EuCuSb (P63/mmc, no. 194) / r²SCAN / ΔHf -0.84 eV atom⁻¹
LaSnF7 (Pmmn, no. 59) / r²SCAN+rVV10 / shear modulus μ 20 GPa / Young modulus 53 GPa
KCo2Se2 (I4/mmm, no. 139), double counting: fixed, kelvin: 600 / PBEsol+DMFT at 600 K with a fixed double counting, paramagnetic / band gap of the paramagnetic state from DMFT 0.0 eV / mass enhancement m*/m from DFT+DMFT 4.9 / Sommerfeld coefficient γ per formula unit from DMFT 92.7 mJ/(mol K²) / largest long-lived local moment of the paramagnet along a single axis from dynamical mean-field theory 1.7 μB / max. local √⟨m_z²⟩ (DMFT) 1.95 μB
PaUO4Cl2 (P21/m) / r²SCAN+rVV10 (remark: the magnetic order is undecided) / magnetic moment 0.12 μB/atom
Li2NiFeO4 (P21, no. 4) / r²SCAN / theoretical density 3.72 g/cc / formation energy ΔEcp relative to the most competing phases 73 meV atom⁻¹ / E_coh 4.65 eV atom⁻¹
Fe2In2O5(OH)2 (P-3m1, no. 164) / r²SCAN / site magnetic moment (max.) 3.48 μB / magnetization 0.00 T / energy of the lowest non-ferromagnetic order relative to the ferromagnetic state -386 meV per magnetic atom
Ba2LaRuO6 (R-3, no. 148) / r²SCAN / site magnetic moment (max.) 1.61 μB / magnetization 0.00 T / energy of the lowest non-ferromagnetic order relative to the ferromagnetic state -33 meV per magnetic atom; vs experiment: Ba2LaRuO6 (P-1): ordered moment = 1.96 μB (powder, for Ru, neutron diffraction)
Mn2FeSbO6 (P21/c) / r²SCAN+U / ΔHf -1.83 eV atom⁻¹